First-principles data

Calculations on GaAl2PAs2 (P3m1) (+1.5% biaxial strain in the (0001) plane) with rSCAN yield a volume of 22.6 Å³ per atom. Calculations on SnGeSi₂O₈ (P1, No. 1) (+2.4% (001) biaxial strain) with PW91 yield a volume of 15.4 Å³ per atom. Calculations on W₂MoReS₈ (P6̄m2, No. 187) (pressurized to 1 GPa) with GFN1-xTB (tight binding) (remark: doubtful: it relaxed to a cell whose proportions differ from the given one's by over 8%) yield a volume of 17.0 Å³ per atom. In the lab, CuInSe2 (I-42d) shows a volume of 24.24 Å³/atom (diffraction). With PBEsol, we obtain for chalcopyrite CuInSe2 (I-42d) a volume of 24.1 Å³ per atom. Calculations on MgTlGe (P6₃mc, No. 186) with PW91 yield a volume of 26.4 Å³ per atom. Calculations on MoAg (Cmmm, No. 65) (-2.4% (100) biaxial strain) with PBEsol yield a volume of 15.7 Å³ per atom. Calculations on HfTi₇Si₇Ge (Pm, No. 6) (+3% (001) biaxial strain) with r2SCAN yield a volume of 15.9 Å³ per atom. Calculations on LaLuS3 (C2/m) with r2SCAN yield a volume of 24.7 Å³ per atom. Calculations on HfSnSi₂O₈ (I4̄m2, No. 119) with SevenNet-0+D3(BJ) (machine-learned potential) yield a volume of 10.9 Å³ per atom. As measured, unstrained WSe2 (P63/mmc) has a volume of 20.15 Å³/atom (diffraction). With r²SCAN+rVV10, we obtain for 2H-WSe₂ (-1% (0001) biaxial strain) a volume of 20.3 Å³ per atom. Measurements on unstrained TiO (C2/m) find a volume of 10.80 Å³/atom (diffraction). Calculations on α-TiO (C2/m, No. 12) (-1% (001) biaxial strain) with PBEsol yield a volume of 10.3 Å³ per atom. Calculations on Mg4GeSiO8 (P3m1) (+1.6% uniaxial strain along [0001]) with PBEsol yield a volume of 10.8 Å³ per atom. Calculations on SrCuSb (P63/mmc) (-2% uniaxial strain along [0001]) with r2SCAN yield a volume of 25.8 Å³ per atom. With AM05, we obtain for Na₃Ag₂Cl₅ (C2/m, No. 12) (+0.75% axial strain in the [001] direction) a volume of 21.7 Å³ per atom. With PBEsol, we obtain for CsKPtF6 (F-43m) (+2% uniaxial strain along [111]) a volume of 18.5 Å³ per atom. Measurements on Li7SbO6 (R3) find a volume of 9.05 Å³/atom (diffraction). Calculations on Li7SbO6 (R3) with r²SCAN+SOC yield a volume of 9.2 Å³ per atom. Experiment gives MoO3 (Pnma) a volume of 12.69 Å³/atom (diffraction). Calculations on MoO₃ (Pnna, No. 52) with PET-OMAD-S (machine-learned potential) yield a volume of 13.7 Å³ per atom. Calculations on Fe₂Mo (P6₃/mmc, No. 194) (+1% axial strain in the [112̄0] direction) with CHGNet 0.3.0 (machine-learned potential) yield a volume of 12.1 Å³ per atom. Calculations on WTiCN (P3̄m1, No. 164) (+0.75% (0001) biaxial strain) with SevenNet-l3i5 (machine-learned potential) yield a volume of 10.3 Å³ per atom. Measurements on Al2O3 (C2/m) find a volume of 9.37 Å³/atom (diffraction). Calculations on θ-Al2O3 (C2/m) with SevenNet-l3i5 (machine-learned potential) yield a volume of 9.6 Å³ per atom. Calculations on TaAl (P4/mmm, No. 123) with PET-OMAD-S (machine-learned potential) yield a volume of 16.3 Å³ per atom. Calculations on BiSb3SeTe5 (Imm2) with PET-OMAD-S (machine-learned potential) yield a volume of 30.1 Å³ per atom. With LDA, we obtain for ordered Sn₀.₇₅Si₀.₂₅O₂ (Cmmm, No. 65) (pressurized to 20 GPa) a volume of 10.1 Å³ per atom. Calculations on Sc2GaN3 (P-3m1) with PET-OMat-S (machine-learned potential) yield a volume of 11.0 Å³ per atom.